First-principles data

Within PBE, cubic Sb2Zn [Pa-3] is found to have a density of states within about 0.4 eV of the Fermi level of 0.540 states/eV per atom.

Within PBE, monoclinic C3Hf4N3Ti2 [Pm] (+6.75% [001]/[010] shear strain) is found to have a density of states within about 0.4 eV of the Fermi level of 0.269 states/eV per atom, an energy relative to the unstrained cell of 29.75 meV/atom and a shear stress of 12.23 GPa.

PdCrO2 [C2/m] was studied in LDA (remark: doubtful: the average over energy may be far from the value at the Fermi level itself, and can even change the other way), where its density of states within about 0.4 eV of the Fermi level equals 0.401 states/eV per atom.

Within revPBE+SOC, orthorhombic HfSiTa [Pnma] is found to have a density of states within about 0.4 eV of the Fermi level of 0.522 states/eV per atom.

Within PBEsol, monoclinic AgAuPd6Sn4 [C2/m] (-2% (001) biaxial strain) is found to have a density of states within about 0.4 eV of the Fermi level of 0.350 states/eV per atom, an energy relative to the unstrained cell of 4.095 meV/atom and a mean in-plane stress, positive in tension of -1.708 GPa.

Within PBE, hexagonal Cu2NiTe3 [P-6m2] (remark: doubtful) is found to have a density of states within about 0.4 eV of the Fermi level of 0.664 states/eV per atom and a spin polarisation near the Fermi level of -4.88 %.

In3NAsSb [P3m1] (-0.8% biaxial strain in the (0001) plane) was studied in LDA, where its density of states within about 0.4 eV of the Fermi level equals 0.165 states/eV per atom.

orthorhombic silicon carbide (SiC) [Pmm2] was studied in LDA, where its density of states within about 0.4 eV of the Fermi level equals 0.130 states/eV per atom.

KScN2I2 [P4/mbm] was studied in optB86b-vdW, where its density of states within about 0.4 eV of the Fermi level equals 0.385 states/eV per atom.

CuAl2-type chromium diantimonide (alternating spin-up and spin-down (110) planes) was studied in LDA, where its density of states within about 0.4 eV of the Fermi level equals 0.663 states/eV per atom and its largest spin moment on one atom equals 2.279 μB. Experiment gives CrSb2 (marcasite, Pnnm) an ordered moment of 1.94 μB (for Cr, neutron diffraction).

Within LDA, tetragonal Cu3O4 [I41/amd] is found to have a density of states within about 0.4 eV of the Fermi level of 0.720 states/eV per atom.

Within PBEsol, hexagonal Mo2Ni3P [P63/mmc] (-0.75% (10-10) biaxial strain) is found to have a density of states within about 0.4 eV of the Fermi level of 0.834 states/eV per atom and an energy relative to the unstrained cell of 2.430 meV/atom.

Within PBE, cubic Ge6Hf4Pt7 [Im-3m] (lattice parameters set to Hf4Co7Ge6 values) is found to have a density of states within about 0.4 eV of the Fermi level of 0.643 states/eV per atom.

Within PBE+SOC, orthorhombic HfSi8Ti3 [C222] (-3.6% (001) biaxial strain) is found to have a density of states within about 0.4 eV of the Fermi level of 0.332 states/eV per atom.

Within optB86b-vdW, trigonal C2NbSi [P3m1] ([11-20] axis strained uniaxially by +2%) is found to have a density of states within about 0.4 eV of the Fermi level of 0.238 states/eV per atom.

Within LDA, trigonal platinum diphosphide (PtP2) [P-3m1] is found to have a density of states within about 0.4 eV of the Fermi level of 0.381 states/eV per atom.

Within vdW-DF-cx, trigonal S3TeTi2 [P3m1] (lattice parameters set to Mo2S3Te values) (remark: doubtful) is found to have a density of states within about 0.4 eV of the Fermi level of 0.607 states/eV per atom.

fcc nickel was studied in AM05 (remark: doubtful: the average over energy may be far from the value at the Fermi level itself, and can even change the other way), where its density of states within about 0.4 eV of the Fermi level equals 2.201 states/eV per atom.

CrFePtPd [Pmm2] was studied in rSCAN, where its density of states within about 0.4 eV of the Fermi level equals 0.793 states/eV per atom and its largest spin moment on one atom equals 3.384 μB.

Within vdW-DF-C09, rhombohedral C7Nb3Ta4 [R3m] is found to have a density of states within about 0.4 eV of the Fermi level of 0.327 states/eV per atom.

Within PBEsol+SOC, monoclinic Al6C5 [C2/m] (lattice parameters set to Hf6C5 values) is found to have a density of states within about 0.4 eV of the Fermi level of 0.380 states/eV per atom.

Within PBEsol, monoclinic Hf3N6Nb2Ti [C2/m] ([001] axis strained uniaxially by +3%) is found to have a density of states within about 0.4 eV of the Fermi level of 0.363 states/eV per atom.

orthorhombic As4HfIr3Rh3 [Amm2] (-2% (100) biaxial strain) was studied in PBEsol, where its density of states within about 0.4 eV of the Fermi level equals 0.519 states/eV per atom.

Within r²SCAN, monoclinic C3SiTaTi7 [Cm] is found to have a density of states within about 0.4 eV of the Fermi level of 0.633 states/eV per atom.

Within PBE+D3(BJ), trigonal Pt4Se5Te3 [P3m1] ([1-100] axis strained uniaxially by +1%) is found to have a density of states within about 0.4 eV of the Fermi level of 0.328 states/eV per atom, an energy relative to the unstrained cell of 0.805 meV/atom and a uniaxial stress, positive in tension of 1.246 GPa.

Within PBEsol, trigonal AgCoCu [P3m1] (+4.5% [11-20]/[0001] shear strain) is found to have a density of states within about 0.4 eV of the Fermi level of 0.848 states/eV per atom, a largest spin moment on one atom of 1.639 μB, an energy relative to the unstrained cell of 3.958 meV/atom and a shear stress of 2.130 GPa.

Within PBE, trigonal AlAu4Ga3O8 [P-3m1] (remark: doubtful) is found to have a density of states within about 0.4 eV of the Fermi level of 0.054 states/eV per atom.

Within vdW-DF-cx, trigonal C5NTi6 [P-3m1] (lattice parameters set to Zr6C5N values) is found to have a density of states within about 0.4 eV of the Fermi level of 0.247 states/eV per atom.

Within r²SCAN, Mo3ReS8 [P-6m2] is found to have a density of states within about 0.4 eV of the Fermi level of 0.240 states/eV per atom.

Within PBEsol, Pb3ZrNb2O9 [P4/mmm] (+2% biaxial strain in the (001) plane, other dimensions held) is found to have a density of states within about 0.4 eV of the Fermi level of 0.317 states/eV per atom, an energy relative to the unstrained cell of 13.43 meV/atom and a mean in-plane stress, positive in tension of 7.976 GPa.

AlC2Ta3 MAX phase (+1.5% (10-10) biaxial strain) was studied in LAK, where its density of states within about 0.4 eV of the Fermi level equals 0.165 states/eV per atom.

orthorhombic B3Cr2W [Amm2] was studied in PBE, where its density of states within about 0.4 eV of the Fermi level equals 0.627 states/eV per atom.